Computed values

1. ordered Mg$_2$Ge$_{0.5}$Si$_{0.5}$O$_4$ (F$\bar{4}$3m): rigid-ion Morse (force field) cell volume per atom 10 Å³/atom
2. Cs2PdAs2 (Cmcm): PET-OMat-S (machine-learned potential) (remark: without LO-TO splitting) highest Γ-point phonon frequency 280 cm⁻¹
3. KYS2 (R-3m), +3% uniaxial strain along [1-100], other dimensions held: HSE06@PBE theoretical minimum direct band gap 4.206 eV
4. 1T-NiTe2 (P-3m1), +1.5% biaxial strain in the (10-10) plane: DFT-LDA cell volume per atom 21 Å³/atom; vs measured: unstrained NiTe2 (P-3m1): volume 22.94 Å³/atom (diffraction)
5. PbSi$_5$Ge$_6$ (P3m1): GGA-PBE formation energy from the elements 0.1 eV/atom
6. CsKBrI (P4mm): LAK (remark: doubtful: it includes the strain energy of another functional's geometry) formation energy from the elements -2.0 eV/atom
7. Cd$_6$B$_2$C$_3$O$_3$ (Pmm2): GGA-PBE theoretical bandgap energy 0.0 eV
8. VSTe, sheet: HSE highest spin moment of any atom 1.177 μB
9. ordered Sn$_{0.3}$Ge$_{0.4}$Si$_{0.3}$ (Cm), (001) biaxial strain, ε = -3%: GFN1-xTB (tight binding) cell volume per atom 25 Å³/atom
10. ordered Sc$_{0.5}$In$_{0.25}$Al$_{0.25}$N (R3m), R3m configuration, 30% heteroatomic pairs: r²SCAN (remark: doubtful: it includes the strain energy of another functional's geometry) formation energy from the elements -1.4 eV/atom
11. GeBi$_2$Te$_4$, sheet, +1% uniaxial strain along the shortest lattice vector: r²SCAN theoretical bandgap energy 0.5 eV
12. Pb$_3$ZrSn$_2$O$_9$ (P4mm): MACE-MPA-0 (machine-learned potential) (remark: doubtful: it includes the strain energy of another functional's geometry) formation energy from the elements -1.9 eV/atom